Calculated properties

When β-Ga2O3 (space group C2/m) is calculated with MACE-MPA-0 (machine-learned potential), the volume per atom is 10.9 Å^3/atom. In the lab, it shows a volume of 10.44 Å³/atom (273 K, diffraction).

We ran DFT (PBEsol) on Sc2GaAlO6 (space group R3, rhombohedral) and found that its volume per atom is 10.2 Å^3/atom.

We ran rVV10 on Pb4SO3 (space group Pm, monoclinic) and found that its volume per atom is 23.0 Å^3/atom.

When Sb4SeTe5 (space group C2/m) is calculated with PET-MAD-S 1.6 (machine-learned potential), the volume per atom is 33.2 Å^3/atom.

When In4AlGa3O12 (space group R3, rhombohedral) is calculated with MACE-MPA-0 (machine-learned potential), the volume per atom is 11.4 Å^3/atom.

When B2 LiMg (space group Pm-3m) is calculated with MACE-MPA-0 (machine-learned potential), the volume per atom is 20.3 Å^3/atom.

When BaPd2PAs (space group P4mm, tetragonal) is calculated with DFT (PBEsol), the volume per atom is 20.6 Å^3/atom.

We ran DFT (PBEsol) on anatase-type zirconium dioxide and found that its volume per atom is 14.1 Å^3/atom. Experiment gives ZrO2 (P21/c) a volume of 11.88 Å³/atom (diffraction).

We ran PET-OMat-S (machine-learned potential) on AuCoAs2 (space group P-3m1, trigonal) and found that its volume per atom is 17.0 Å^3/atom.

We ran vdW-DF on LiBiO3 (lithium bismuthate) (space group R-3c, rhombohedral) and found that its volume per atom is 13.2 Å^3/atom.

When rutile-type ruthenium(IV) oxide is calculated with optB88-vdW, the volume per atom is 10.7 Å^3/atom. In experiments on it, the volume is 10.45 Å³/atom (diffraction).

When ordered Hg0.8Zn0.2Se (space group R3m, rhombohedral) is calculated with PET-OMAD-S (machine-learned potential), the volume per atom is 27.5 Å^3/atom.